Calculated properties

| Compound | Symmetry | Case | Functional | Result | lab value |
|---|---|---|---|---|---|
| Al4NSb3 | Amm2, orthorhombic | - | DFT-LDA | calculated band gap 0.00 eV | - |
| zinc-blende HfC | F-43m | - | DFT (PBE) | V/N 16.1 A^3/atom | - |
| bcc Fe | Im-3m, cubic | +0.75% uniaxial strain parallel to [110] | MEAM (force field) | E_strained − E_unstrained 0.479 meV per atom; uniaxial normal stress (compression negative) 1.742 GPa | - |
| CaTi2O4 | Cmcm, orthorhombic | +0.8% uniaxial strain parallel to [010] | GFN1-xTB (tight binding) | V/N 7.6 A^3/atom | unstrained CaTi2O4 (Cmcm): volume 10.87 Å³/atom (diffraction) |